{"formula": "cubic Ho2CdS4", "sg": "Fd-3m", "xc": "r2SCAN+rVV10", "volume per atom [Å^3/atom]": 24.7}
{"formula": "cubic Ti4Nb3Sn", "sg": "Im-3m", "xc": "DFT-PBE", "volume per atom [Å^3/atom]": 17.8}
{"formula": "SrRh3Si2", "sg": "Imma", "xc": "DFT-r2SCAN", "volume per atom [Å^3/atom]": 16.5}
{"formula": "hexagonal Ba3La2Ge3", "sg": "P63/mcm", "xc": "DFT-r2SCAN", "volume per atom [Å^3/atom]": 35.3}
{"formula": "NbOs2Ir", "sg": "Cmcm", "case": "no spin", "xc": "DFT-r2SCAN", "volume per atom [Å^3/atom]": 14.8}
{"formula": "VWO4", "sg": "P21212", "xc": "DFT-r2SCAN", "volume per atom [Å^3/atom]": 10.6}
{"formula": "double perovskite Sr2AlTaO6", "sg": "Fm-3m", "case": "no spin", "xc": "DFT-PBE", "volume per atom [Å^3/atom]": 12.1}
{"formula": "monoclinic ZnNi3Al2O8", "sg": "Cm", "xc": "r2SCAN+U", "volume per atom [Å^3/atom]": 9.6}
{"formula": "rhombohedral MgCrV2O6", "sg": "R3", "xc": "r2SCAN+rVV10", "volume per atom [Å^3/atom]": 9.7}
{"formula": "Pt3Si", "sg": "Pnma", "xc": "DFT-r2SCAN", "volume per atom [Å^3/atom]": 14.8}
{"formula": "tetragonal NaOH", "sg": "I41md", "xc": "r2SCAN+D3", "volume per atom [Å^3/atom]": 9.2, "measured": "NaOH (P21/m): volume = 10.98 Å³/atom (diffraction)"}
{"formula": "tetragonal Li2Ti2NbF15", "sg": "I4/m", "xc": "r2SCAN+rVV10", "volume per atom [Å^3/atom]": 12.7}
{"formula": "monoclinic CoMnFeF6", "sg": "Cm", "xc": "r2SCAN+U", "volume per atom [Å^3/atom]": 12.5}
{"formula": "LaPaSe4", "sg": "P2/m", "xc": "r2SCAN+rVV10", "volume per atom [Å^3/atom]": 32.3}
{"formula": "hexagonal FeF3", "sg": "P6322", "xc": "r2SCAN+U", "volume per atom [Å^3/atom]": 11.8, "measured": "FeF3 (R-3c): volume = 12.98 Å³/atom (diffraction)"}
{"formula": "cubic Sr2MnFeO6", "sg": "Fm-3m", "xc": "DFT-r2SCAN", "volume per atom [Å^3/atom]": 11.2}